At the PET-OMat-S (machine-learned potential) level, Rb2PtBrCl2I (Amm2) shows a shear modulus (Hill average) of 5.44 GPa, a Young's modulus (Hill average) of 13.67 GPa, a Poisson's ratio (Hill average) of 0.257, a longitudinal speed of sound in a polycrystal of 2.039 km/s, a transverse speed of sound in a polycrystal of 1.167 km/s and an elastic Debye temperature of 114.6 K.
According to DFT (r2SCAN), In3AlP2Sb2 (Amm2) has an energy relative to the Cmm2 order of 5.765 meV/atom.
At the DFT (LDA) level, CoPd7 (I4/mmm, no. 139) shows a density of states within about 0.2 eV of the Fermi level of 1.536 states/eV per atom, a spin polarisation near the Fermi level of -40.83 % and a largest spin moment on one atom of 2.036 μB.
At the DFT (r2SCAN) level, Pb5S2SeTe2 (I4mm, no. 107) shows an electron effective mass of 0.98 m_e.
According to rigid-ion Morse (force field), CaZnO2 (Pmmn, no. 59) (remark: without LO-TO splitting) has a highest zone-center phonon of 617 cm-1.
According to rVV10, LiTiRhPb (F-43m, no. 216) (remark: without LO-TO splitting) has a highest zone-center phonon of 357 cm-1.
At the DFT (r2SCAN) level, Ag8In3Sn (R3m, no. 160) (uniaxial strain ε = +2% along [0001]) shows a lattice constant a of 5.522 Å, a lattice constant c of 27.65 Å, a density of 9.048 g/cm³, a mean distance to the nearest neighbour of 2.920 Å, a shortest distance from In to its first shell of neighbours of 3.220 Å and a longest distance from In to its first shell of neighbours of 3.461 Å.
At the hybrid DFT (HSE06) level, Er2SbSe (R-3m, no. 166) (using the Sc2SbSe cell parameters) shows a magnetic moment of 1.51 μB/atom.
According to PET-OMat-S (machine-learned potential), A15 Zr3Au (Pm-3n) (-3% biaxial strain in the (110) plane, other dimensions held) has an energy relative to the unstrained cell of 32.91 meV/atom and a mean in-plane stress, positive in tension of -8.859 GPa.
According to LAK, MgLaPd (P-62m) (remark: doubtful: it includes the strain energy of another functional's geometry) has a formation energy of -0.62 eV/atom.
According to sX-LDA, FeSi-type cobalt monogermanide has a theoretical band gap of 0.00 eV. When CoGe (P213) is measured, the band gap is 0 eV (metallic, no gap).
According to DFT (PBEsol), PdCu4 (P42/m) has a volume of 12.1 Å³/atom. Experiment gives it a volume of 12.44 Å³/atom (diffraction).
According to hybrid DFT (HSE06), MgCd3Se4 (P-4m2, no. 115) has a density of 4.957 g/cm³, a mean distance to the nearest neighbour of 2.631 Å, a lattice constant a of 4.318 Å, a lattice constant c of 12.17 Å and a mean distance from the Se site to its 4 nearest neighbours of 2.642 Å.
At the DFT (r2SCAN) level, BaPb3O4 (Cmmm, no. 65) shows a theoretical band gap of 0.57 eV.
According to hybrid DFT (HSE06), r-boron nitride has an electron effective mass of 0.48 m_e.
At the GAM level, Mg2HfZrRh2Ga2 (P-4m2, no. 115) shows a density of states within about 0.2 eV of the Fermi level of 0.533 states/eV per atom.